How well do first-principles methods describe LiIrSn4 (I4/mcm)?

### Volume
| source | value | notes |
|---|---|---|
| r²SCAN | 20.82 Å³/atom | calculated |
| r2SCAN+rVV10 | 20.52 Å³/atom | calculated |
| PBE | 21.44 Å³/atom | calculated |
| lab | 20.35 Å³/atom | diffraction |
| lab | 20.21 Å³/atom | diffraction |